At the LDA level, Si3GeSn2 (space group #156) (remark: doubtful: it includes the strain energy of another functional's geometry) shows a formation energy of 0.16 eV/atom. At the PBEsol level, HfO2(100) (space group #29) (5.2 Å thick film) shows a mean distance to the nearest neighbour of 2.000 Å and a distance between the film's outermost nuclei of 4.502 Å. At the LDA level, Sb6Se2Te7 (space group #12) (remark: doubtful: it includes the strain energy of another functional's geometry) shows a formation energy of -0.12 eV/atom. At the PBE+D3(BJ) level, a neutral As vacancy (site 2 of 5) in InGa4As5 (space group Cm) (30-atom cell) (remark: doubtful: the moment doesn't fit the electron count, so bands are partly filled on this k-mesh) shows a computed gap between filled and empty levels of 0.000 eV. At the PBE level, TiTaRu2(100) (space group #51) (6.7 Å thick film) (remark: doubtful) shows a density of states within about 0.2 eV of the Fermi level of 0.893 states/eV per atom. According to PBEsol, the (110) surface of γ-CuI (space group F-43m) (6.3 Å film) has an electron affinity of 4.02 eV. Experiment gives CuI (F-43m) an electron affinity of 2.1 eV. According to PBEsol, the (110) surface of CoNiAl2 (space group P4/mmm) (8.0 Å film) has a surface energy of 2.05 J/m2. According to PET-OMat-S (machine-learned potential), ordered Cs0.25K0.75Cl (space group #166) has a bulk modulus of 15 GPa. At the PBE+D3(BJ) level, ordered BiSbSe1.5Te1.5 (space group #6) shows a lattice constant a of 7.272 Å, a lattice constant b of 4.200 Å, a lattice constant c of 10.00 Å, a density of 7.177 g/cm³, a mean distance to the nearest neighbour of 2.942 Å and a β of the conventional cell of 104.0 °. At the PBEsol level, ordered Mg0.5Cd0.5Ga2O4 (space group #160) shows an electron effective mass of 0.22 m_e. According to PBEsol, a neutral vacant Si site in ordered Sn0.5Si0.5O2 (space group #113) (supercell size: 24 atoms) has a mean outward shift of the defect site's first shell of neighbours of 0.134 Å and a largest shift of a host atom of 0.336 Å. According to PBE, Al2CS(11-20) (space group #156) (5.2 Å thick film) has an electron affinity of 3.70 eV. At the r2SCAN level, NaSbTe2 (space group #166) shows a lattice constant a of 4.402 Å and a lattice constant c of 22.70 Å. According to PBE, a (001) film of Sc2InN3 (about 10 Å thick ({110} on the underlying cubic axes), with Y for the outermost Sc) has an ionization potential of 2.82 eV. According to PBEsol, HfGeO4 (space group #119) has a volume of 12.2 Å³/atom. When HfGeO4 (I41/a) is measured, the volume is 10.34 Å³/atom (diffraction). According to PBE+D3(BJ), a Br-for-Te substitution in ZrTe2 (space group #164) (-0.75% biaxial strain in the (0001) plane, 1/18 doping) has a substitution energy of -0.86 eV.